First-principles data

crystal  space group  case  theory  result  experiment
Sc4Zn3AgSn4  Imm2  -  LDA  density of states within about 0.4 eV of the Fermi energy 0.458 states/eV per atom  -
TiMoN2  P312  -  HSE06  density of states within about 0.4 eV of the Fermi energy 0.233 states/eV per atom  -
Zr2Al  Amm2  -  r²SCAN  density of states within about 0.4 eV of the Fermi energy 0.728 states/eV per atom  -
bcc lithium  -  -  PBEsol  density of states within about 0.4 eV of the Fermi energy 0.486 states/eV per atom; Drude plasma energy ħω_p averaged over directions 6.710 eV; ρ0λ averaged over transport directions 9.442 10⁻¹⁶ Ω m²  plasma energy = 6.4 eV (Drude fit to optical data)
Pd2Ni4ZnCd5  I4/mmm  -  r²SCAN  density of states within about 0.4 eV of the Fermi energy 0.406 states/eV per atom; frequency of the highest optical mode at Γ in the computed cell 229.5 cm⁻¹; mixing energy relative to PdNi2Zn3 and PdNi2Cd3 in the P4/mmm structure 10.70 meV/atom  -
ordered Ba0.5Sr0.5Mg2Ag3  P6/mmm  -  HSE12s  density of states within about 0.4 eV of the Fermi energy 0.417 states/eV per atom; frequency of the highest optical mode at Γ in the computed cell 238.9 cm⁻¹  -
Cu10InSn  C2/m  under biaxial strain of -0.8% in the (010) plane  r²SCAN+SOC  density of states within about 0.4 eV of the Fermi energy 0.269 states/eV per atom  -
CdGe2  R-3m  -  PBEsol  density of states within about 0.4 eV of the Fermi energy 0.332 states/eV per atom; frequency of the highest optical mode at Γ in the computed cell 215.5 cm⁻¹  -
Cd3Al3Sb3SO2  Cm  -  HSE06  density of states within about 0.4 eV of the Fermi energy 0.085 states/eV per atom; mixing energy relative to CdAlSbS and CdAlSbO in the R3m structure 5.274 meV/atom  -
ordered Zr0.5Ti0.5Co3Al2  I4/mmm  -  optB88-vdW  density of states within about 0.4 eV of the Fermi energy 0.692 states/eV per atom; spin polarization near the Fermi level 16.84 %; maximum local spin moment 0.418 Bohr magnetons  -
LuAg2In  I4/mmm  -  OFR2  density of states within about 0.4 eV of the Fermi energy 0.332 states/eV per atom  -
ordered Zr1.5Ti1.5Te2  Amm2  -  BEEF-vdW  density of states within about 0.4 eV of the Fermi energy 0.825 states/eV per atom; mixing energy relative to Zr3Te2 and Ti3Te2 in the I4/mmm structure 32.26 meV/atom  -
In3SbSeS  Cmcm  -  PBEsol  density of states within about 0.4 eV of the Fermi energy 0.319 states/eV per atom; frequency of the highest optical mode at Γ in the computed cell 225.4 cm⁻¹  -
Ca4Pt  Pm-3m  -  PBEsol  density of states within about 0.4 eV of the Fermi energy 0.651 states/eV per atom; frequency of the highest optical mode at Γ in the computed cell 259.0 cm⁻¹  -
Zr3C2As  P63/mmc  -  vdW-DF3-opt1  density of states within about 0.4 eV of the Fermi energy 0.352 states/eV per atom  -
Ta5TiCN5  P3m1  -  HSE06  density of states within about 0.4 eV of the Fermi energy 0.327 states/eV per atom  -
PtZn2Al  P4/mmm  -  HISS  density of states within about 0.4 eV of the Fermi energy 0.207 states/eV per atom  -
TaMo2AlB8  P6/mmm  -  MS-PBEl  density of states within about 0.4 eV of the Fermi energy 0.297 states/eV per atom  -
SrHfPt2  Cmmm  -  r²SCAN+rVV10  density of states within about 0.4 eV of the Fermi energy 0.519 states/eV per atom  -
titanium monosulfide (TiS)  Cmcm  -  HSE06  density of states within about 0.4 eV of the Fermi energy 0.358 states/eV per atom; frequency of the highest optical mode at Γ in the computed cell 403.9 cm⁻¹  -
Ti8Mo2NiPt  I4/mmm  -  vdW-DF-C09  density of states within about 0.4 eV of the Fermi energy 1.308 states/eV per atom  -
Zr2MnRh  P4/mmm  -  AM05  density of states within about 0.4 eV of the Fermi energy 0.519 states/eV per atom  -
ordered Y3ZnAl0.5In1.5  I4mm  -  HSE06  density of states within about 0.4 eV of the Fermi energy 0.434 states/eV per atom  -
MoV4  P-1  -  SG4  density of states within about 0.4 eV of the Fermi energy 1.330 states/eV per atom  -